Calculated properties

PBEsol gives a sheet of TaMoTe4 an energy of formation of -0.2 eV per atom. mBJ predicts that monoclinic Mg2ZnO3 (C2/m, monoclinic) has a calculated band gap of 4.6 eV. PBEsol predicts that rhombohedral Na2FBr (R-3m, rhombohedral) (on the lattice of Na2FCl) (remark: without LO-TO splitting) has a top optical phonon of 259 cm⁻¹. rev-vdW-DF2 predicts that tetragonal NbMoRu6 (P4/mmm, tetragonal) (+2% biaxial strain in the (001) plane) has a volume of 15 Å³ per atom. WC gives a sheet of VSnSe4 a density of states within about 0.2 eV of the Fermi level of 0.450 states/eV per atom and a largest spin moment on one atom of 0.649 μB. PBE predicts that HfZr (P-6m2) (+2% biaxial strain in the (0001) plane, other dimensions held) has a density of states within about 0.2 eV of the Fermi level of 0.894 states/eV per atom and a mean Fermi velocity of 3.150 10⁵ m/s. When GeS (Pnma) is measured, the density is 4.2 g/cm³ (orthorhombic, B16 type) and a = 10.44, b = 3.65, c = 4.3 Å (diffraction, on the paper's own axes). rev-vdW-DF2 predicts that orthorhombic GeS (Pnma) has a density of 4.158 g/cm³, a mean distance to the nearest neighbour of 2.458 Å, a lattice constant a of 10.60 Å, a lattice constant b of 3.685 Å, a lattice constant c of 4.281 Å and a mean distance from the S site to its 3 nearest neighbours of 2.464 Å. LDA gives tetragonal CoAgAl2 (P4/mmm, tetragonal) an energy of formation of -0.4 eV per atom. PET-OMAD-S (machine-learned potential) predicts that SnSiO4 (Cmmm) (+2.4% biaxial strain in the (001) plane) has a lowest optical phonon at the zone centre (negative if imaginary) of 166.0 cm⁻¹. r²SCAN predicts that tetragonal copper(II) metaarsenite (P4_2/mbc, tetragonal) has a largest spin moment on one atom of 0.670 μB. PBE gives HfReS2Se2 (P3m1) a density of states within about 0.4 eV of the Fermi level of 0.432 states/eV per atom. PW91 predicts that cubic RuCoZnSi (F-43m, cubic) (at 6 GPa) has a density of states at the Fermi level of 1.180 states/eV per atom, a mean Fermi velocity of 3.270 10⁵ m/s, a spin polarisation near the Fermi level of -48.65 % and a largest spin moment on one atom of 0.912 μB. MACE-MPA-0 (machine-learned potential) predicts that In2AlGaSb2As2 (Fmm2) (remark: without LO-TO splitting) has a top optical phonon of 295 cm⁻¹. PBE predicts that rhombohedral Ca3AsPO8 (R3m, rhombohedral) (remark: doubtful) has a hole mass (harmonic mean over directions) of 2.829 m_e. PBE gives monoclinic NbWV2O8 (P2/m, monoclinic) (+2% uniaxial strain along [100]) a lattice constant a of 4.842 Å, a lattice constant b of 2.927 Å, a lattice constant c of 9.379 Å, a density of 6.331 g/cm³, a mean distance to the nearest neighbour of 1.975 Å and a shortest distance from V to its first shell of neighbours of 1.959 Å. When Ni3Sb (δ, Pmmn) is measured, the formation enthalpy is -75.3 kJ/mol. MACE-MPA-0 (machine-learned potential) predicts that cubic Ni3Sb (Pm-3m, cubic) has an energy of formation of -0.1 eV per atom. r²SCAN predicts that rhombohedral HfCoGe2Si2 (R3m, rhombohedral) has a density of states within about 0.2 eV of the Fermi level of 0.260 states/eV per atom. PBEsol0 predicts that tetragonal indium niobate (I-4m2, tetragonal) (on the lattice of ScNbO4) has a calculated band gap of 3.9 eV. PBE predicts that NbTa (Cmmm) has an energy of formation of 0.0 eV per atom. r²SCAN gives FeB-type titanium monosilicide (Pnma, orthorhombic) a density of states within about 0.2 eV of the Fermi level of 0.260 states/eV per atom. r²SCAN gives rhombohedral Mg4ZnO5 (R-3m, rhombohedral) (+3% biaxial strain in the (10-10) plane) a calculated band gap of 3.5 eV. PBEsol predicts that tetragonal GdRu4Ga8 (I4/mmm, tetragonal) (-1.5% biaxial strain in the (001) plane) has a net moment of 0.5 μB per atom. MACE-MPA-0 (machine-learned potential) gives tetragonal WCoSi2 (P4/mmm, tetragonal) (remark: without LO-TO splitting) a top optical phonon of 313 cm⁻¹. As measured, Cd0.25Zn0.75S (alloy, P63mc) has a band gap of 3.2 eV (film, optical absorption). LAK predicts that trigonal CdZn3S4 (P3m1, trigonal) has a calculated smallest direct gap of 2.602 eV. PBE predicts that monoclinic Ti4W3IrSi8 (Pm, monoclinic) (+3% uniaxial strain along [010], other dimensions held) has a density of states within about 0.4 eV of the Fermi level of 0.612 states/eV per atom. PET-MAD-S 1.6 (machine-learned potential) gives tetragonal Ti2CoAl3 (P4mm, tetragonal) (remark: doubtful: it relaxed to a cell whose proportions differ from the given one's by over 8%) a volume of 15 Å³ per atom. PET-MAD-S 1.6 (machine-learned potential) predicts that B5AlN6 (R3) has a volume of 7 Å³ per atom. WC predicts that LiCaSb (P4/nmm) (+2% biaxial strain in the (001) plane) has an energy relative to the unstrained cell of 4.399 meV/atom and a mean in-plane stress, positive in tension of 1.386 GPa. SevenNet-0 (machine-learned potential) predicts that Cd2SeSO8 (Pm) has a volume of 14 Å³ per atom. SevenNet-0 (machine-learned potential) predicts that monoclinic Mg5Cu2O7 (C2/m, monoclinic) has a lowest optical phonon at the zone centre (negative if imaginary) of 126.2 cm⁻¹. r²SCAN gives SrMnO3 (P63/mmc) a lowest optical phonon at the zone centre (negative if imaginary) of -62.31 cm⁻¹. PBEsol predicts that GaAlP2 (P3m1) has a bulk modulus of 86 GPa.